Task: estimate the GGA-PBEsol result for Si5Sn in R32.
Answer: density 4.139 g/cm³, mean distance to the nearest neighbour 2.611 Å, lattice constant a 5.974 Å, lattice constant c 10.09 Å and mean distance from the Si site to its 12 nearest neighbours 2.997 Å

Task: estimate the GGA-PBEsol result for Ti4Al3C6 in P63/mmc.
Answer: density 4.221 g/cm³, mean distance to the nearest neighbour 2.055 Å, lattice constant a 3.181 Å, lattice constant c 30.93 Å and mean distance from the Ti site to its 6 nearest neighbours 2.217 Å

Task: estimate the GGA-PBE result for indium gallium nitride (InGaN2) in P-4m2.
Answer: density 6.388 g/cm³ and mean distance to the nearest neighbour 2.040 Å

Q: What does GGA-PBEsol give for Cd2YNbO6 in Fm-3m?
A: The density is 5.994 g/cm³, the mean distance to the nearest neighbour is 2.169 Å, the lattice constant a is 8.228 Å and the mean distance from the Cd site to its 12 nearest neighbours is 2.911 Å.

Q: What does GGA-PBEsol give for InGa3As3Bi in Amm2?
A: The density is 6.015 g/cm³, the mean distance to the nearest neighbour is 2.503 Å, the lattice constant a is 4.187 Å, the lattice constant b is 8.405 Å, the lattice constant c is 11.89 Å and the mean distance from the Bi site to its 4 nearest neighbours is 2.683 Å.

Q: What does GGA-PBEsol give for the Au-Ag-Sn compound AuAg2Sn in Fm-3m?
A: The density is 11.94 g/cm³, the mean distance to the nearest neighbour is 2.885 Å, the lattice constant a is 6.662 Å and the mean distance from the Au site to its 8 nearest neighbours is 2.885 Å.

Q: What does GGA-PBEsol give for face-centered cubic nickel?
A: The density is 9.358 g/cm³, the mean distance to the nearest neighbour is 2.451 Å, the lattice constant a is 3.467 Å and the mean distance from the Ni site to its 12 nearest neighbours is 2.451 Å.
When Ni (Fm-3m) is measured, the density is 8.85 g/cm³ (fcc) and a = 3.524 Å (fcc, 298 K).

Q: What does GGA-PBEsol give for cubic barium stannate (starting from the Amm2 structure)?
A: The density is 7.140 g/cm³, the mean distance to the nearest neighbour is 2.239 Å, the lattice constant a is 4.135 Å and the shortest distance from Sn to another atom is 2.067 Å.
Measurements on it find a density of 7.24 g/cm³ and a = 4.117 Å (cubic).

Task: estimate the GGA-PBEsol result for Si5Ge3 in P-43m (biaxial ε∥ = -2%, (110) plane).
Answer: density 3.659 g/cm³, mean distance to the nearest neighbour 2.347 Å, shortest distance from Ge to its first shell of neighbours 2.361 Å, longest distance from Ge to its first shell of neighbours 2.383 Å and strain normal to the (110) plane 1.105 %

Q: What does GGA-PBEsol give for GeSc2S2Te2 in I-4m2?
A: The density is 4.832 g/cm³, the mean distance to the nearest neighbour is 2.676 Å, the lattice constant a is 5.656 Å, the lattice constant c is 10.35 Å and the mean distance from the Sc site to its 6 nearest neighbours is 2.783 Å.

Q: What does rVV10 give for HfC (hafnium carbide) in P3m1?
A: The density is 10.75 g/cm³, the mean distance to the nearest neighbour is 2.066 Å, the lattice constant a is 3.252 Å, the lattice constant c is 9.641 Å and the mean distance from the Hf site to its first shell of neighbours is 2.166 Å.
In the lab, HfC (NaCl type, Fm-3m) shows a density of 12.67 g/cm³ (X-ray density).

Q: What does DFT-LDA give for AlBN2 in R3m?
A: The density is 3.396 g/cm³, the mean distance to the nearest neighbour is 1.632 Å, the lattice constant a is 2.828 Å, the lattice constant c is 13.94 Å and the mean distance from the N site to its first shell of neighbours is 1.705 Å.

Q: What does r2SCAN meta-GGA give for Cs2LiLuCl6 in R-3m?
A: The density is 3.808 g/cm³, the mean distance to the nearest neighbour is 2.777 Å, the lattice constant a is 7.386 Å, the lattice constant c is 36.57 Å and the mean distance from the Lu site to its 6 nearest neighbours is 2.580 Å.

Q: What does rev-vdW-DF2 give for GeSnO2 in Pmm2?
A: The density is 5.745 g/cm³, the mean distance to the nearest neighbour is 2.130 Å, the lattice constant a is 5.258 Å, the lattice constant b is 5.271 Å, the lattice constant c is 9.316 Å and the mean distance from the Ge site to its 4 nearest neighbours is 2.096 Å.

Task: estimate the GGA-PBEsol result for In3AlAs4 in Pmmm.
Answer: density 6.328 g/cm³, mean distance to the nearest neighbour 2.821 Å, lattice constant a 3.797 Å, lattice constant b 4.096 Å, lattice constant c 11.32 Å and mean distance from the As site to its 8 nearest neighbours 2.894 Å

Q: What does GGA-PBEsol give for IrO2 in Pa-3?
A: The density is 12.95 g/cm³, the mean distance to the nearest neighbour is 1.990 Å, the lattice constant a is 4.863 Å and the mean distance from the Ir site to its 6 nearest neighbours is 1.990 Å.
When IrO2 (tetragonal, P42/mnm) is measured, the density is 11.72 g/cm³.

Q: What does GGA-PBE give for TaSi7C8 in P3m1?
A: The density is 4.467 g/cm³, the mean distance to the nearest neighbour is 1.912 Å, the lattice constant a is 3.128 Å, the lattice constant c is 20.78 Å and the mean distance from the Ta site to its 4 nearest neighbours is 2.074 Å.

Task: estimate the GGA-PBE result for AlB4Sb5 in R3m.
Answer: density 5.523 g/cm³, mean distance to the nearest neighbour 2.323 Å, lattice constant a 3.826 Å, lattice constant c 48.31 Å and mean distance from the Sb site to its first shell of neighbours 2.320 Å

Task: estimate the r2SCAN meta-GGA result for rubidium cobalt arsenide (RbCo2As2) in I4/mmm.
Answer: density 5.794 g/cm³, mean distance to the nearest neighbour 2.530 Å, lattice constant a 3.758 Å, lattice constant c 14.33 Å and mean distance from the Rb site to its 20 nearest neighbours 3.770 Å

Task: estimate the r2SCAN meta-GGA result for α-Pd3Mg in I4/mmm.
Answer: density 9.391 g/cm³, mean distance to the nearest neighbour 2.771 Å, lattice constant a 3.926 Å, lattice constant c 15.76 Å and mean distance from the Mg site to its 12 nearest neighbours 2.780 Å
Experiment gives Pd3Mg (I4/mmm) a = 3.923, c = 15.653 Å (powder X-ray diffraction).

Task: estimate the GGA-PBEsol result for CoNi3Ge2Si2 in Pm.
Answer: density 7.345 g/cm³, mean distance to the nearest neighbour 2.288 Å, lattice constant a 5.292 Å, lattice constant b 3.259 Å, lattice constant c 5.722 Å and β of the conventional cell 90.06 °

Task: estimate the GGA-PBE result for indium aluminum antimonide (InAl2Sb3) in P3m1.
Answer: density 4.627 g/cm³, mean distance to the nearest neighbour 2.714 Å, lattice constant a 4.486 Å, lattice constant c 11.00 Å and mean distance from the Sb site to its 4 nearest neighbours 2.749 Å

Task: estimate the DFT-LDA result for Zn6S2Se3Te in P3m1.
Answer: density 5.307 g/cm³, mean distance to the nearest neighbour 2.369 Å, lattice constant a 3.917 Å, lattice constant c 19.33 Å and mean distance from the Zn site to its 4 nearest neighbours 2.407 Å

Task: estimate the GGA-PBEsol result for InGaAlAs3 in P3m1.
Answer: density 4.929 g/cm³, mean distance to the nearest neighbour 2.479 Å, lattice constant a 4.102 Å, lattice constant c 10.09 Å and mean distance from the As site to its 4 nearest neighbours 2.517 Å

Q: What does GGA-PBE give for YBi2FeO6 in R3?
A: The density is 7.494 g/cm³, the mean distance to the nearest neighbour is 2.135 Å, the lattice constant a is 5.846 Å, the lattice constant c is 14.79 Å and the mean distance from the Y site to its 6 nearest neighbours is 2.277 Å.

Q: What does GGA-PBEsol give for TiCoTe4 in P2/m?
A: The density is 7.120 g/cm³, the mean distance to the nearest neighbour is 2.597 Å, the lattice constant a is 6.198 Å, the lattice constant b is 3.701 Å, the lattice constant c is 6.277 Å and the β of the conventional cell is 91.36 °.

Task: estimate the GGA-PBEsol result for EuZn2PAs in P3m1.
Answer: density 6.524 g/cm³, mean distance to the nearest neighbour 2.558 Å, lattice constant a 4.096 Å, lattice constant c 6.807 Å and mean distance from the Eu site to its 6 nearest neighbours 2.966 Å

Task: estimate the GGA-PBEsol result for SbIn3O6 in R3.
Answer: density 7.007 g/cm³, mean distance to the nearest neighbour 2.157 Å, lattice constant a 5.627 Å, lattice constant c 14.58 Å and mean distance from the Sb site to its 6 nearest neighbours 2.289 Å

Task: estimate the GGA-PBEsol result for fcc tin.
Answer: density 7.459 g/cm³, mean distance to the nearest neighbour 3.343 Å, lattice constant a 4.728 Å and mean distance from the Sn site to its 12 nearest neighbours 3.343 Å
Experimentally, Sn (A5, I41/amd) has a density of 7.3 g/cm³ (298 K).

Q: What does r2SCAN meta-GGA give for WZr3Si2Ge2 in Pm?
A: The density is 7.938 g/cm³, the mean distance to the nearest neighbour is 2.583 Å, the lattice constant a is 5.241 Å, the lattice constant b is 3.760 Å, the lattice constant c is 7.442 Å and the β of the conventional cell is 109.9 °.

Q: What does r2SCAN meta-GGA give for LiCrSi2O6 in C2/c (spins alternating (001) planes)?
A: The density is 3.440 g/cm³ and the mean distance to the nearest neighbour is 1.688 Å.

Task: estimate the GGA-PBE result for lithium cobalt fluoride (Li4CoF7) in F-43m.
Answer: density 2.493 g/cm³